BaPdO2 (space group P4/mmm) by MACE-MPA-0 (machine-learned potential) → shear modulus (Hill average) 41.11 GPa, Young's modulus (Hill average) 106.0 GPa, elastic constant C11 170.3 GPa, elastic constant C12 87.48 GPa, elastic constant C13 35.48 GPa, elastic constant C33 124.8 GPa
monoclinic MoPtSe₄ (space group P2/m) by PBEsol (remark: not the ground state; doubtful: it includes the strain energy of another functional's geometry) → formation energy -0.23 eV per atom
TiSn₂S₃Se₃, two-dimensional crystal, uniaxially strained by +0.5% along a shortest lattice vector by r²SCAN → mean distance to the nearest neighbour 2.532 Å, height between the outermost atoms 2.942 Å, shortest distance from S to its first shell of neighbours 2.396 Å, longest distance from S to its first shell of neighbours 2.633 Å, transverse strain in the plane -0.154 %
orthorhombic TiNiAl₂ (space group Pmc2₁), +1% (100) biaxial strain by PET-MAD-S 1.6 (machine-learned potential) → energy relative to the unstrained cell 1.848 meV/atom, mean in-plane stress, positive in tension 2.030 GPa
orthorhombic FeCo₉ (space group Amm2), under uniaxial strain of -2% in the [010] direction by PBE → magnetic moment 1.70 μB per atom
fcc Ni by LDA → bulk modulus 253 GPa; vs experimental value: bulk modulus = 190 GPa (adiabatic)
orthorhombic Pb₃ZrTi₂O₉ (space group Pmm2) by PW91 → computed band gap 2.21 eV
orthorhombic Na₅VO₄ (space group Pmmn) by PBE+U → lattice constant a 7.311 Å, lattice constant b 7.521 Å, lattice constant c 5.470 Å
BiTe (space group P-3m1), on the lattice of SbTe by rVV10 → mean distance to the nearest neighbour 3.114 Å, mean distance from the Bi site to its first shell of neighbours 3.153 Å
hexagonal WS₂ (space group P6₃/mmc) by PBE+D3(BJ) → static dielectric constant 11.6
orthorhombic HfGeO₄ (space group Cmmm) by PBE → hole mass (harmonic mean over directions) 1.703 m_e, shear modulus (Hill average) 110.1 GPa, Young's modulus (Hill average) 280.4 GPa, Poisson's ratio (Hill average) 0.274, longitudinal speed of sound in a polycrystal 6.759 km/s
tetragonal Ti₆AgAu (space group P4/mmm), P4/mmm ordering, 33% unlike pairs by vdW-DF-C09 → density of states within about 0.4 eV of the Fermi level 1.563 states/eV per atom
high-temperature clinoenstatite (MgSiO3) (space group C2/c), +1.5% biaxial strain in the (001) plane, other dimensions held by HSE06@PBE → computed smallest direct gap 6.356 eV; vs experimental value: unstrained MgSiO3 (enstatite, Pbca): band gap = 8.8 eV (300 K, normal-incidence specular reflectance)
cubic TiPtSi (space group F4̄3m), under uniaxial strain of +1% in the [001] direction by PBE → lowest optical phonon at the zone centre (negative if imaginary) 245.9 cm⁻¹, mean electronic relative permittivity 18.32, long-wavelength refractive index (mean over directions) 4.280
rhombohedral Cd₂SSe (space group R3̄m) by PBEsol → lowest optical phonon at the zone centre (negative if imaginary) -54.42 cm⁻¹
rhombohedral Sb₂S₃ (space group R3̄m), +0.75% (0001) biaxial strain by HSE06 → computed smallest direct gap 0.541 eV; vs experimental value: unstrained Sb2S3 (Pnma): smallest direct gap = 1.72 eV (single crystal, optical absorption)
monoclinic MoCrO₆ (space group Pm) by PET-OMAD-S+D3(BJ) (machine-learned potential) → lowest optical phonon at the zone centre (negative if imaginary) 63.74 cm⁻¹
monoclinic NiSbTe₄ (space group P2/m), under uniaxial strain of +1.6% in the [100] direction by PBE+D3(BJ) → lattice constant a 5.343 Å, lattice constant b 3.979 Å, lattice constant c 7.348 Å, density 7.350 g/cm³, mean distance to the nearest neighbour 2.698 Å, shortest distance from Ni to its first shell of neighbours 2.625 Å
monoclinic HfNbN₂ (space group C2) by PBEsol → density of states within about 0.4 eV of the Fermi level 0.341 states/eV per atom
La2TaNbO8 (space group P2), +1% uniaxial strain along [001] by r²SCAN → electron effective mass 2.52 electron masses
ZrGeSi2O8 (space group P3m1) by r²SCAN → electron effective mass 0.71 electron masses
tetragonal K₂SnCl₆ (space group P4/mnc), +3.6% (001) biaxial strain by PET-OMAD-S (machine-learned potential) → energy relative to the unstrained cell 3.203 meV/atom, mean in-plane stress, positive in tension 0.474 GPa
Na6CSe (space group P-6m2) by PET-MAD-S 1.6 (machine-learned potential) → formation energy 0.04 eV per atom
CsCl-type RuAl, +1.5% (111) biaxial strain by PET-MAD-S 1.6 (machine-learned potential) → lowest optical phonon at the zone centre (negative if imaginary) 295.5 cm⁻¹
monoclinic BaSrIn₂O₅ (space group Cc), under uniaxial strain of +0.5% in the [100] direction by HSE06@PBE → computed smallest direct gap 2.203 eV
ZrTiO4 (space group I-4m2) by PBEsol+D3(BJ)-ATM → hole mass (harmonic mean over directions) 2.554 m_e
CdIn2S4 (space group I-4) by PBEsol → volume 25.2 Å³ per atom; vs experimental value: CdIn2S4 (Fd-3m): volume = 22.48 Å³/atom (diffraction)
rhombohedral Bi₂FeScO₆ (space group R3) by PBE (remark: doubtful) → hole mass (harmonic mean over directions) 3.048 m_e
cubic ZrO2 (space group Fm-3m) by HSE06@PBE → computed band gap 5.32 eV; vs experimental value: band gap = 5.8 eV (cubic fluorite, indirect)
trigonal Ga₃AlP₄ (space group P3m1) by GFN1-xTB (tight binding) → volume 22.2 Å³ per atom
trigonal GaAl₃N₄ (space group P3m1), under uniaxial strain of +1.6% in the [0001] direction by PBEsol → computed smallest direct gap 3.138 eV; vs experimental value: Al0.75Ga0.25N (alloy, wurtzite, P63mc): band gap = 5.25 eV (film, 300 K, deep-UV photoluminescence)
orthorhombic PdAuSn₈ (space group C222) by PBE (remark: without LO-TO splitting) → highest zone-center phonon 147 cm⁻¹